First-principles data

compound  space group  system  functional  remark  ω<sub>max</sub>(Γ) [cm⁻¹]  experimental value
ordered In<sub>0.2</sub>Ga<sub>0.8</sub>Sb  Imm2, orthorhombic  -  r²SCAN  without LO-TO splitting  219  -
AuPtCa<sub>2</sub>P<sub>2</sub>  P-6m2, hexagonal  (001) biaxial strain, ε<sub>∥</sub> = +4.5%, ε<sub>⊥</sub> = 0  HSE  without LO-TO splitting  268  -
BS  Fmm2, orthorhombic  -  HSE06+D3  without LO-TO splitting  1032  BS (rhombohedral layered r-BS, R-3m): highest zone-centre phonon 1041 cm⁻¹ (powder, Raman scattering)
Ir<sub>3</sub>Co<sub>2</sub>Ti<sub>3</sub>  P-62m, hexagonal  -  HSE  without LO-TO splitting  292  -
ordered Ba<sub>0.25</sub>Ca<sub>0.75</sub>Se  P4/mmm, tetragonal  pressure: 2 GPa  GGA-PBEsol  without LO-TO splitting  241  -
In<sub>4</sub>BAs<sub>4</sub>Sb  R3m, rhombohedral  pressure: 3 GPa  GGA-PBEsol  without LO-TO splitting  548  -
rock salt ZnO  -  uniaxially strained by +0.75% along [001]  GGA-PBEsol  without LO-TO splitting  246  unstrained ZnO (P63mc): highest zone-centre phonon 551.7 cm⁻¹ (single crystal, 10 K, inelastic neutron scattering)
Ca<sub>2</sub>SrNAs  P4/mmm, tetragonal  -  GGA-PBEsol  without LO-TO splitting  337  -
VSn3  I4/mmm  -  SevenNet-0 (machine-learned potential)  without LO-TO splitting  106  -
YNiZn4  R3m  on the lattice of YPdZn4  GGA-PBEsol  without LO-TO splitting  254  -
TaNbWMo  I4/mmm  -1.5% biaxial strain in the (001) plane, other dimensions held  GGA-PBEsol  without LO-TO splitting  262  -
BiTeS  C2/m, monoclinic  -  PET-OMAD-S (machine-learned potential)  without LO-TO splitting  210  -
HfLi<sub>2</sub>Cl<sub>6</sub>  P-31m, trigonal  -  PET-OMAD-S+D3(BJ) (machine-learned potential)  without LO-TO splitting  336  -
KLiTe  P-6m2  -  optPBE-vdW  without LO-TO splitting  343  -
Cd<sub>2</sub>MgS<sub>2</sub>Te  P3m1, trigonal  pressure: 3 GPa  HSE  without LO-TO splitting  320  -
Zn<sub>2</sub>Hg<sub>2</sub>CdSe<sub>5</sub>  I-4m2, tetragonal  biaxial ε<sub>∥</sub> = +1%, (001) plane  GGA-PBEsol  without LO-TO splitting  207  -